[r2SCAN+D3] Ru2VSi [Fm-3m] (remark: in its own antiferromagnetic order): magnetic moment per atom = 0.0 Bohr magnetons per atom
[rev-vdW-DF2] CeSn3 [Pm-3m]: bulk modulus B0 = 61 GPa; vs lab value: bulk modulus = 54 GPa
[BEEF-vdW] vanadium trichloride [R-3]: a = 6.264 Å, lattice constant c = 18.218 Å; vs lab value: a = 6.045, c = 17.45 Å (X-ray diffraction)
[HISS] tetragonal scheelite BiVO4 [I41/a], on the r2SCAN structure: calculated Eg^dir = 3.87 eV
[GGA-PBE] CsInTe2 [C2/c]: ΔHf = -0.8 eV atom⁻¹
[vdW-DF-cx] wurtzite-stannite copper cadmium germanium sulfide [Pmn21]: calculated band gap Eg = 0.5 eV; vs lab value: band gap = 2.05 eV (orthorhombic)
[MS2] γ-TiAl [P4/mmm]: a = 2.807 Å, lattice constant c = 4.079 Å; vs lab value: TiAl (tetragonal P4/mmm): a = 2.831, c = 4.067 Å (phase in multiphase Ta-doped Ti-Al alloy, XRD Rietveld refinement)
[rev-vdW-DF2] RbBa2P5O15 [Pc]: V/N = 15 A^3/atom; vs lab value: volume = 14.94 Å³/atom (173 K, diffraction)
[optB86b-vdW] mullite-type BiMn2O5: spin moment of manganese = 2.97 μB
[r2SCAN+D3] trinickel boride [Pnma]: ΔHf = -0.3 eV atom⁻¹; vs lab value: formation enthalpy = -0.23 eV/atom (orthorhombic, 298 K)
[BLYP] sodium bromate [P213]: a = 6.903 Å; vs lab value: a = 6.707 Å (303 K, X-ray diffraction)
[PBE0] Ba3Zr2S7 [P42/mnm], at the r2SCAN+rVV10 geometry: calculated band gap Eg = 2.3 eV; vs lab value: band gap = 1.28 eV (single crystal, 295 K, photoluminescence peak)
[r2SCANh] zinc-blende GaAs [F-43m]: bulk modulus B0 = 75 GPa; vs lab value: bulk modulus = 75.5 GPa
[HSE06, corrected for spin-orbit coupling] CsCl-type TlI [Pm-3m]: calculated band gap Eg = 1.5 eV; vs lab value: TlI (Cmcm): band gap = 2.8 eV
[BEEF-vdW] spinel zinc thiochromite: a = 10.098 Å; vs lab value: a = 9.9 Å (spinel)
[vdW-DF-cx] face-centered cubic metallic rhodium: bulk modulus B0 = 292 GPa; vs lab value: bulk modulus = 269 GPa
[r2SCAN+rVV10] beta-strontium carbodiimide [R-3m]: V/N = 17 A^3/atom; vs lab value: volume = 17.12 Å³/atom (293 K, diffraction)
[AM05] erbium monosilicide [Cmcm]: V/N = 20 A^3/atom; vs lab value: volume = 20.52 Å³/atom (diffraction)
[HSE] B2 TiOs [Pm-3m]: a = 3.070 Å; vs lab value: a = 3.07 Å (CsCl type)
[rVV10] Na6Si3OS8 [P21/c]: a = 6.784 Å, lattice parameter b = 14.326 Å, lattice constant c = 17.485 Å, β = 112.31 °
[GGA-PBE] CaSiN2 [Pbca]: ΔHf = -1.2 eV atom⁻¹
[r2SCAN+D4] titanium carbosilicide [P63/mmc]: bulk modulus B0 = 197 GPa; vs lab value: bulk modulus = 206 GPa (MAX phase)
[BEEF-vdW] barium iridium trioxide [Pm-3m]: spin moment of iridium = 0.00 μB
[r2SCAN0] NiO [Fm-3m]: calculated Eg^dir = 6.60 eV; vs lab value: NiO (R-3m): band gap = 3.5 eV (4 K, optical reflectivity)